Simulation summary

HISS run on C8H8N2O2 in C2/c (remark: doubtful) finished: hole effective mass (harmonic mean over directions) = 4.904 mₑ
HSE run on R-Nb₂O₅, +1% biaxial strain parallel to (010) finished: maximum first-shell bond length around oxygen = 2.211 Å, strain component in the direction normal to (010) = -0.661 %
RPA@PBEsol run on Cu4CoAl5 in P4/mmm (remark: doubtful: it includes the strain energy of another functional's geometry) finished: formation energy = -0.23 eV/atom
HSE run on CoNi₃Al₄ in P4/mmm, tetragonal finished: formation energy = -0.70 eV/atom
vdW-DF2 run on Sb2Sc2Se3Te3 in R3m finished: calculated smallest valence-to-conduction band gap at the same k-point = 0.706 eV
HSE run on wurtzite AlN in P63mc finished: calculated band gap = 5.62 eV; vs experiment: band gap 6.2 eV (wurtzite, 300 K, direct)
MACE-MPA-0+D3(BJ) (machine-learned potential) run on MgZnGeO₄ in Cm, monoclinic (remark: without LO-TO splitting) finished: highest-frequency Γ mode without LO–TO splitting = 701 1/cm
PET-OMAD-S (machine-learned potential) run on Y₃ScIn₄ in Im3̄m, cubic (remark: without LO-TO splitting) finished: highest-frequency Γ mode without LO–TO splitting = 197 1/cm
GGA-PBEsol run on GeSc2Te4 in I-4m2 (remark: doubtful: the gap is so narrow that the bands may be crossed or inverted) finished: calculated band gap = 0.09 eV
DFT-LDA run on TiMoCo₆ in Fm3̄m, cubic finished: formation energy = -0.27 eV/atom
DFT-LDA run on ScAg₅As in P4/mmm, tetragonal finished: atomic volume = 18.2 Å³/atom
GGA-PBEsol run on LiTiRhGe in F4̄3m, cubic finished: softest optical mode frequency at q = 0 (negative if unstable) = 201.2 1/cm, average high-frequency dielectric constant = 19.90, directionally averaged long-wavelength refractive index = 4.461, birefringence (n_e − n_o) = 0.000
SCAN0 run on Cd₄SSe₂Te in I4̄2m, tetragonal finished: atomic volume = 28.9 Å³/atom
GW (G0W0 from HSE06) run on GaBN₂ in R3m, rhombohedral finished: calculated band gap = 4.63 eV
HSE run on MgBeZn₄Se₆ in P3m1, trigonal finished: calculated smallest valence-to-conduction band gap at the same k-point = 2.737 eV
r2SCAN+D3(BJ) run on Pt₂S₂SeTe in P2₁/m, monoclinic, P = 2 GPa finished: mean density of states in a window of roughly ±0.4 eV centred on E_F = 0.242 states/eV per atom
HSE06+D3 run on CO₂ in Pnma, orthorhombic, P = 1 GPa finished: calculated band gap = 8.46 eV
r²SCAN run on AgCNS in C2/c, -1.5% biaxial strain in the (100) plane finished: atomic volume = 17.7 Å³/atom; vs experiment: unstrained AgCNS (C2/c): volume 17.71 Å³/atom (diffraction)
PET-OMat-S (machine-learned potential) run on Mg₂IrCuO₆ in R3, rhombohedral finished: softest optical mode frequency at q = 0 (negative if unstable) = 155.9 1/cm
r²SCAN run on Ba₂Sc₂O₅ in Pbam, orthorhombic, P = 6 GPa finished: median photon energy hν for optical transitions = 8.875 eV
DFT-LDA run on Ba2InO4 in I4/mmm finished: mean density of states in a window of roughly ±0.2 eV centred on E_F = 1.188 states/eV per atom
r²SCAN run on Au₃In₄ in C2/m, monoclinic finished: formation energy = -0.29 eV/atom
r²SCAN run on Mo2S3 in P21/m finished: atomic volume = 16.7 Å³/atom; vs experiment: volume 16.48 Å³/atom (diffraction)
MS2 run on HfZrSi2C4 in P3m1 finished: photon energy at which the absorption coefficient reaches 10 μm⁻¹ = 1.105 eV, optical reflectance for 589 nm light = 25.59 %, refractive index n (λ = 589 nm) = 2.861, optical constant k at λ = 589 nm = 0.687, refractive index n (λ = 193 nm) = 2.670, optical constant k at λ = 193 nm = 2.082